DFT results

| formula | symmetry | system | theory | remark | result | expt. |
|---|---|---|---|---|---|---|
| ZnAg3 | Cmmm | - | r2SCAN meta-GGA | - | electronic density of states near the Fermi level (within about 0.2 eV) 0.216 states/eV per atom; ⟨v_F⟩ 12.27 10⁵ m/s | - |
| Ag3Bi3AuSb | Pmm2 | - | DFT (PBEsol) | - | electronic density of states near the Fermi level (within about 0.2 eV) 0.353 states/eV per atom | - |
| tantalum nitride | P63/mmc | - | AM05 | - | electronic density of states near the Fermi level (within about 0.2 eV) 0.216 states/eV per atom | - |
| hexagonal palladium silicide | - | under 7.5 GPa pressure | DFT (PBEsol) | - | electronic density of states near the Fermi level (within about 0.2 eV) 0.214 states/eV per atom | - |
| NiPd3Ge4 | Pm | +2.4% biaxial strain in the (001) plane | r2SCAN meta-GGA | - | electronic density of states near the Fermi level (within about 0.2 eV) 0.256 states/eV per atom | - |
| B2 MgSc | Pm-3m | - | WC | - | electronic density of states near the Fermi level (within about 0.2 eV) 1.226 states/eV per atom; ⟨v_F⟩ 3.047 10⁵ m/s | - |
| AlZr | P-6m2 | - | DFT (PBE) | - | electronic density of states near the Fermi level (within about 0.2 eV) 1.167 states/eV per atom | - |
| TaPtS4 | P2/m | - | LAK | - | electronic density of states near the Fermi level (within about 0.2 eV) 0.564 states/eV per atom | - |
| MoVS4 | P-6m2 | +1.5% biaxial strain in the (0001) plane, other dimensions held | LDA (VWN) | - | electronic density of states near the Fermi level (within about 0.2 eV) 0.534 states/eV per atom; highest spin moment of any atom 0.002 μB | - |
| Pb2ZrNbO6 | P4/mmm | under uniaxial strain of -2.4% in the [100] direction | DFT (PBEsol) | - | electronic density of states near the Fermi level (within about 0.2 eV) 0.381 states/eV per atom; E_strain 2.061 meV atom⁻¹; axial stress under uniaxial loading (tensile positive) -2.312 GPa | - |
| MAX-phase Ti2CGe | - | under uniaxial strain of +3% in the [0001] direction | LAK | doubtful | electronic density of states near the Fermi level (within about 0.2 eV) 0.386 states/eV per atom | - |
| Pt3PdGeSi3 | Pm | (010) plane strained biaxially by -3% | DFT (PBEsol) | - | electronic density of states near the Fermi level (within about 0.2 eV) 0.229 states/eV per atom; E_strain 17.12 meV atom⁻¹; mean biaxial stress (tension positive) -6.014 GPa | - |
| silver | - | - | DFT (PBEsol) | - | electronic density of states near the Fermi level (within about 0.2 eV) 0.262 states/eV per atom; ⟨v_F⟩ 14.22 10⁵ m/s; Voigt–Reuss–Hill shear modulus 35.21 GPa; Young's modulus (Voigt–Reuss–Hill average) 96.13 GPa; elastic stiffness coefficient c11 143.7 GPa; elastic stiffness coefficient c12 106.3 GPa | shear modulus 27 GPa (isotropic), Young's modulus 76 GPa (fcc, 293 K), C11 123 GPa, C12 90 GPa (fcc, single crystal) |
| Hf2Ti2NbN5 | Cm | -1% uniaxial strain along [001] | DFT (PBE) | - | electronic density of states near the Fermi level (within about 0.2 eV) 0.309 states/eV per atom | - |
| NaPtGe3 | I4mm | - | DFT (PBEsol) | doubtful | electronic density of states near the Fermi level (within about 0.2 eV) 0.383 states/eV per atom | - |
| Ti2PtSe2Te4 | P3m1 | under uniaxial strain of -4.5% in the [11-20] direction | rev-vdW-DF2 | - | electronic density of states near the Fermi level (within about 0.2 eV) 0.488 states/eV per atom; E_strain 10.21 meV atom⁻¹; axial stress under uniaxial loading (tensile positive) -2.611 GPa | - |
| Re3B | Cmcm | +2% uniaxial strain along [100] | DFT (PBE) | - | electronic density of states near the Fermi level (within about 0.2 eV) 0.586 states/eV per atom; E_strain 6.694 meV atom⁻¹; axial stress under uniaxial loading (tensile positive) 8.006 GPa | - |
| PdSb2S6 | C2/m | - | r2SCAN meta-GGA | - | electronic density of states near the Fermi level (within about 0.2 eV) 0.278 states/eV per atom | - |
| WSiC2 | R3m | under uniaxial strain of +2.25% in the [0001] direction | PBE+SOC | - | electronic density of states near the Fermi level (within about 0.2 eV) 0.379 states/eV per atom; ⟨v_F⟩ 3.379 10⁵ m/s | - |
| SrMg2Tl | P4/mmm | - | rSCAN | - | electronic density of states near the Fermi level (within about 0.2 eV) 0.471 states/eV per atom; ⟨v_F⟩ 7.101 10⁵ m/s | - |
| ScMnCo | Imma | - | optB88-vdW | not the ground state | electronic density of states near the Fermi level (within about 0.2 eV) 0.930 states/eV per atom; spin polarization ratio near the Fermi energy 8.51 %; highest spin moment of any atom 0.880 μB | - |
| TaAl | R-3m | - | DFT (PBE) | - | electronic density of states near the Fermi level (within about 0.2 eV) 0.634 states/eV per atom; ⟨v_F⟩ 4.724 10⁵ m/s | - |
| Fe2SSe | P4/nmm | - | PW91 | doubtful | electronic density of states near the Fermi level (within about 0.2 eV) 0.641 states/eV per atom | - |
| platinum | - | - | SCAN | - | electronic density of states near the Fermi level (within about 0.2 eV) 1.619 states/eV per atom; ⟨v_F⟩ 4.678 10⁵ m/s | - |
| PtNi3Ge4 | P4/mmm | - | DFT (PBE) | - | electronic density of states near the Fermi level (within about 0.2 eV) 0.531 states/eV per atom | - |
| NbMoS3Se | P3m1 | (10-10) plane strained biaxially by -2.4% | rev-vdW-DF2 | - | electronic density of states near the Fermi level (within about 0.2 eV) 0.459 states/eV per atom; E_strain 9.980 meV atom⁻¹; mean biaxial stress (tension positive) -3.455 GPa | - |
| W2MoCrC4 | Pmm2 | (001) plane strained biaxially by -0.5% | DFT (PBEsol) | - | electronic density of states near the Fermi level (within about 0.2 eV) 0.217 states/eV per atom; E_strain 1.359 meV atom⁻¹; mean biaxial stress (tension positive) -4.282 GPa | - |
| face-centered cubic lead | - | under 3 GPa pressure | DFT (PBEsol) | - | electronic density of states near the Fermi level (within about 0.2 eV) 0.472 states/eV per atom; ⟨v_F⟩ 14.87 10⁵ m/s; orientationally averaged unscreened plasma frequency 9.944 eV; (ρλ)_avg over directions 7.583 10⁻¹⁶ Ω m² | Pb (Fm-3m) at ambient pressure: plasma energy 7.36 eV (from a Drude fit to permittivity) |
| Cd2PtZn | P4/mmm | - | DFT (PBEsol) | - | electronic density of states near the Fermi level (within about 0.2 eV) 0.343 states/eV per atom; ⟨v_F⟩ 9.656 10⁵ m/s | - |
| Fe4Co3Ni | Cmmm | (001) plane strained biaxially by -1.5% | r2SCAN meta-GGA | - | electronic density of states near the Fermi level (within about 0.2 eV) 0.821 states/eV per atom; spin polarization ratio near the Fermi energy -70.14 %; highest spin moment of any atom 2.980 μB | - |
| GdRuNiSi2 | I-4m2 | under uniaxial strain of +2.25% in the [001] direction | LDA (VWN) | - | electronic density of states near the Fermi level (within about 0.2 eV) 0.508 states/eV per atom; spin polarization ratio near the Fermi energy -2.03 %; highest spin moment of any atom 6.943 μB | - |
| ScPdSn | F-43m | - | r2SCAN meta-GGA | - | electronic density of states near the Fermi level (within about 0.2 eV) 0.864 states/eV per atom; ⟨v_F⟩ 3.698 10⁵ m/s | - |